First-principles data

Crystal	Space group	Functional	Result	expt.
Nb₅B₆	Cmmm	time-dependent LDA	main EELS peak energy (TDDFT) 23.4 eV	-
LiPt₈Ga₁₆	Fm3̄m	r2SCAN	width of the hyperbolic energy window 0.00 eV; chroma C* 32; lightness L* 87; a* (redness/greenness) -1; b* (yellowness/blueness) 32; minimum principal-axis plasma energy ħω_p,min 7.95 eV	-
Hg₂NbCl₇	Cc	HSE06	computed band gap E_g 2.59 eV	-
CsHgSb	P6₃/mmc	r2SCAN	net magnetic moment μ 0.00 μB per atom	-
TaBe₂	Fd3̄m	r2SCAN	density 9.59 g/cm³; decomposition energy ΔE_d (compound minus competing phases) 31 meV per atom; cohesive energy per atom 5.40 eV/atom; density of states at the Fermi level 0.41 per eV per atom	density = 9.577 g/cm³ (X-ray density)
SnBr2	Pnma	r²SCAN+rVV10	density 4.95 g/cm³; decomposition energy ΔE_d (compound minus competing phases) -212 meV per atom; cohesive energy per atom 2.98 eV/atom	density = 4.92 g/cm³, cohesive energy = 2.71 eV per atom (heats of formation)
RbZn₄P₃	P4/mmm	HSE06	V/N 21.1 A^3/atom	volume = 20.74 Å³/atom (200 K, diffraction)
YSI	Pmmn	HSE06	computed band gap E_g 3.61 eV	-